Computed values

Q: What does PBE+D3(BJ) give for NbPt2SSe7Ta [Pm, monoclinic]?
A: The average distance d_avg from Ta to the 8 nearest atoms is 2.709 Å and the average distance d_avg from Nb to the 8 nearest atoms is 2.684 Å.

Task: estimate the PET-MAD-S 1.6 (machine-learned potential) result for Na2Bi2S3Te [Cm].
Answer: formation energy from the elements -0.82 eV atom⁻¹

Task: estimate the DFT-LDA result for Cu at the Au position in β-AuTi3 (1 in every 8 substituted).
Answer: mean density of states in a window of roughly ±0.4 eV centred on E_F 1.187 states/eV per atom

Task: estimate the GGA-PBE result for wurtzite aluminium arsenide(11-20) [P63mc, hexagonal] (4.0 Å thick).
Answer: calculated E_g (direct) 2.120 eV
Experiment gives bulk AlAs (zincblende, F-43m) a smallest direct gap of 3.14 eV (300 K, transmission).

Q: What does RPBE give for Ir substituting for Fe in pyrite FeS2 [Pa-3] (1 in 8) (remark: doubtful: it includes the strain energy of another functional's geometry)?
A: The energy of substitution is 0.43 eV.

Q: What does DFT-LDA give for the (11-20) surface of Ge6SiC [P3m1] (7.6 Å film)?
A: The mean density of states in a window of roughly ±0.2 eV centred on E_F is 0.172 states/eV per atom.

Task: estimate the r²SCAN+rVV10 result for Al2As3B3InSb3 [Cm, monoclinic] (remark: doubtful: it includes the strain energy of another functional's geometry).
Answer: formation energy from the elements 0.24 eV atom⁻¹

Q: What does GGA-PBE give for B4CoFeW4 [C2/m, monoclinic]?
A: The average distance d_avg from Fe to the 4 nearest atoms is 2.085 Å and the average distance d_avg from Co to the 4 nearest atoms is 2.085 Å.

Q: What does GGA-PBE give for vanadium at the Ti position in strontium titanium oxide [Cm, monoclinic] (25% V doping, +0.75% biaxial strain in the (11-20) plane)?
A: The net μ_spin per cell is 1 μB.

Q: What does r²SCAN+rVV10 give for a (0001) thin film of ruthenium metal (t ≈ 11 Å, outermost Ru atoms replaced with Pt)?
A: The work function Φ is 5.49 eV.

Q: What does HSE06@PBE give for monoclinic caustic soda(010) (11.8 Å thick)?
A: The calculated band gap is 4.27 eV.

Task: estimate the MS2 result for antifluorite disodium selenide(110) (19.3 Å thick).
Answer: conduction band minimum below the vacuum level 2.28 eV

Q: What does GGA-PBE give for HfMg(11-20) [P-6m2, hexagonal] (9.1 Å thick)?
A: The E_surf is 1.27 J/m2.

Q: What does DFT-LDA give for body-centered cubic gold(110) (6.9 Å thick)?
A: The work function Φ is 5.63 eV.
When Au (fcc, Fm-3m) is measured, the work function is 5.37 eV ((110) face).

Q: What does HSE06 hybrid DFT give for the (001) surface of rock-salt CaTe [Fm-3m] (15.7 Å film)?
A: The calculated band gap is 2.45 eV.
Measurements on bulk CaTe (Fm-3m) find an optical gap of 4.1 eV.

Q: What does rev-vdW-DF2 give for an isolated sheet of 1T-PtSSe (N = 4 layers) (remark: doubtful: the gap is so narrow that the bands may be crossed or inverted)?
A: The calculated E_g (direct) is 0.564 eV.

Q: What does PBE+SOC give for hcp elemental silver(0001) [P63/mmc, hexagonal] (9.7 Å thick)?
A: The mean density of states in a window of roughly ±0.2 eV centred on E_F is 0.301 states/eV per atom.

Q: What does GGA-PBE give for GaMnNi2(100) [I4/mmm, tetragonal] (7.6 Å thick)?
A: The net magnetization is 1.07 μ_B/atom.

Task: estimate the r2SCAN meta-GGA result for HfN2Zr [I41/amd, tetragonal].
Answer: mean density of states in a window of roughly ±0.2 eV centred on E_F 0.300 states/eV per atom

Task: estimate the DFT-LDA result for an isolated sheet of BrPTi (remark: doubtful).
Answer: conduction band minimum below the vacuum level 4.23 eV

Task: estimate the DFT-LDA result for a neutral Ga-site vacancy in Al2GaInN4 [I-4, tetragonal] (40-atom cell, chemical potentials of the pure elements).
Answer: ΔE_f 7.99 eV

Q: What does GGA-PBE give for the (110) surface of monoclinic Nb6C5 [C2/m] (13.5 Å film)?
A: The mean density of states in a window of roughly ±0.2 eV centred on E_F is 0.423 states/eV per atom.

Task: estimate the PET-MAD-S 1.6 (machine-learned potential) result for AgF4Na3 [Pm-3m, cubic].
Answer: formation energy from the elements -2.48 eV atom⁻¹

Task: estimate the vdW-DF2 result for KNaNbO6Ta [Pmm2, orthorhombic] (remark: doubtful: it includes the strain energy of another functional's geometry).
Answer: mixing energy relative to K2TaNbO6 and Na2TaNbO6 in the P4mm structure 3.287 meV/atom